Computed values

Calculations on LaZnSi (I41md) with r2SCAN meta-GGA yield a mean atomic volume of 22.5 A^3/atom. With DFT-LDA, we obtain for LuTaN2O (Fmm2) a mean atomic volume of 11.8 A^3/atom. With PET-MAD-S 1.6 (machine-learned potential), we obtain for BeZn5S6 (P3m1) a mean atomic volume of 18.8 A^3/atom. With PET-OMat-S+D3(BJ) (machine-learned potential), we obtain for indium sulfide (C2/m) (+2% equibiaxial strain in (001)) a mean atomic volume of 23.4 A^3/atom. In experiments on unstrained In2S3 (R-3c), the volume is 21.83 Å³/atom (diffraction).